Computed values

PBE+D3 predicts that InGaSSe [P-6m2, hexagonal] (under uniaxial strain of -2% in the [1-100] direction) has an energy relative to the unstrained cell of 2.422 meV/atom and a uniaxial stress, positive in tension of -1.423 GPa. PET-OMat-S (machine-learned potential) gives In5C3N [P63mc] (remark: without LO-TO splitting) a highest zone-center phonon of 539 cm⁻¹. r2SCAN meta-GGA predicts that rock-salt hafnium carbide [Fm-3m, cubic] has a volume of 12.4 Å³ per atom. rev-vdW-DF2 gives Sn$_{2}$Si$_{3}$C$_{4}$Ge [R3m, rhombohedral] (P = 4.5 GPa) a volume of 14.2 Å³ per atom. SevenNet-l3i5 (machine-learned potential) predicts that TaTiCN [R3m] has a formation energy of -1.13 eV per atom. DFT-LDA gives Hg₂Mg₂SeSTe₂ [Pmm2] a formation energy of -0.61 eV per atom. DFT (PBE) predicts that H$_{2}$CdTiO$_{4}$ [Pm, monoclinic] has an electron effective mass of 1.70 electron masses. DFT (PBEsol) predicts that Y2ScAlN4 [P2/m] has a lattice constant a of 5.619 Å, a lattice constant b of 3.241 Å, a lattice constant c of 5.659 Å, a density of 5.253 g/cm³, a mean distance to the nearest neighbour of 2.247 Å and a β of the conventional cell of 110.3 °. GW (G0W0@PBE) predicts that rhombohedral rubidium germanium iodide (biaxially strained by +3% in the (10-10) plane) has a calculated band gap of 0.95 eV. DFT-LDA gives Co$_{3}$Pt$_{2}$Ni$_{3}$ [P-4m2, tetragonal] (biaxially strained by -1.6% in the (001) plane) a magnetic moment of 0.86 μB per atom. r2SCAN meta-GGA gives NbRe$_{5}$ [Cmmm, orthorhombic] a density of states within about 0.2 eV of the Fermi level of 0.834 states/eV per atom. TPSS gives HZO (HfZrO$_{4}$) [P-4m2, tetragonal] a calculated smallest direct gap of 4.550 eV. PET-OMat-S (machine-learned potential) gives tungsten mononitride (WN) [P6$_{3}$/mmc, hexagonal] (biaxially strained by -3% in the (0001) plane) an energy relative to the unstrained cell of 48.07 meV/atom and a mean in-plane stress, positive in tension of -26.74 GPa. DFT (PBEsol) gives 2H-silicon carbide [P6$_{3}$mc, hexagonal] (under uniaxial strain of -0.5% in the [11-20] direction) a mean transverse strain of 0.073 %. DFT (PBEsol) gives RuCoNiAl$_{6}$ [P-3m1, trigonal] (biaxially strained by +1% in the (0001) plane) a volume of 15.5 Å³ per atom. DFT (PBE) predicts that Ga$_{2}$AlPAs$_{2}$ [Imm2, orthorhombic] has a volume of 22.9 Å³ per atom. DFT (PBEsol) predicts that K$_{4}$CdP$_{2}$ [R-3m, rhombohedral] (under uniaxial strain of +1.6% in the [11-20] direction) (remark: doubtful) has a hole mass (harmonic mean over directions) of 2.185 m_e. In the lab, unstrained NiSi (Pnma) shows a volume of 12.10 Å³/atom (diffraction). GFN1-xTB (tight binding) predicts that MnP-type nickel monosilicide (under uniaxial strain of -0.5% in the [010] direction) (remark: doubtful: it relaxed to a cell whose proportions differ from the given one's by over 8%) has a volume of 13.9 Å³ per atom. Measurements on ZrB2 (P6/mmm) find a volume of 10.18 Å³/atom (diffraction). MACE-MPA-0 (machine-learned potential) gives AlB2-type zirconium diboride a volume of 10.4 Å³ per atom. DFT (PBEsol) gives CuAuAg6In4 [Cm] a density of states within about 0.4 eV of the Fermi level of 0.291 states/eV per atom. In experiments on unstrained MgPd (Pm-3m), the volume is 15.19 Å³/atom (diffraction). r2SCAN meta-GGA predicts that B2 MgPd (under uniaxial strain of +2% in the [001] direction) has a volume of 15.6 Å³ per atom. PET-OMat-S (machine-learned potential) gives Zn$_{5}$S$_{4}$Se [R3m, rhombohedral] (under uniaxial strain of +0.5% in the [1-100] direction) a volume of 20.9 Å³ per atom. DFT (PBEsol) predicts that CoCu [P3m1, trigonal] has a magnetic moment of 0.77 μB per atom. DFT (PBE) predicts that a free-standing 2D crystal of HfVSe$_{2}$Te$_{2}$ (uniaxial ε = +2% along the shortest lattice translation) has a lattice constant a of 3.771 Å, a lattice constant b of 6.345 Å, a mean distance to the nearest neighbour of 2.641 Å, a height between the outermost atoms of 3.395 Å, a shortest distance from Hf to its first shell of neighbours of 2.610 Å and a longest distance from Hf to its first shell of neighbours of 2.918 Å. MACE-MPA-0 (machine-learned potential) predicts that Fe6PtPd5 [P4/mmm] (-0.8% uniaxial strain along [100]) has a volume of 14.0 Å³ per atom. DFT (PBE) predicts that zinc-blende zirconium carbide [F-43m, cubic] has a calculated band gap of 0.49 eV. DFT (PBE) predicts that HfCu2Al [P4mm] has a lowest optical phonon at the zone centre (negative if imaginary) of 118.3 cm⁻¹. r2SCAN meta-GGA predicts that strontium aluminum tantalate (Sr$_{2}$AlTaO$_{6}$) [P4/mmm, tetragonal] (biaxially strained by +0.75% in the (110) plane) has an energy relative to the unstrained cell of 1.382 meV/atom and a mean in-plane stress, positive in tension of 2.705 GPa. PET-OMAD-S (machine-learned potential) predicts that V$_{2}$NbTa$_{2}$C$_{5}$ [Imm2, orthorhombic] (remark: without LO-TO splitting) has a highest zone-center phonon of 672 cm⁻¹. DFT (PBEsol) predicts that Cs$_{4}$NBr [P-43m, cubic] has a volume of 66.1 Å³ per atom. PET-OMat-S (machine-learned potential) predicts that Ta5P6 [P63/mcm] (+3% uniaxial strain along [11-20], other dimensions held) has an energy relative to the unstrained cell of 7.942 meV/atom and a uniaxial stress, positive in tension of 4.892 GPa. DFT-LDA gives TiTaC$_{2}$ [P2/m, monoclinic] a density of states within about 0.4 eV of the Fermi level of 0.296 states/eV per atom.